{"formula": "spinel cadmium thiochromite", "case": "spins alternating (001) planes", "xc": "vdW-DF-cx", "largest spin moment on one atom [μB]": 2.740, "energy relative to the ferromagnetic start [meV per Cr atom]": 48.92, "measured": "CdCr2S4 (normal cubic spinel, Fd-3m): ordered moment 3 μB (single crystal, for Cr, 2 K, SQUID magnetometry)"}
{"formula": "tetragonal manganous chloride (MnCl2)", "sg": "P42/nmc, no. 137", "xc": "DFT-LDA", "remark": "not the ground state", "largest spin moment on one atom [μB]": 4.373}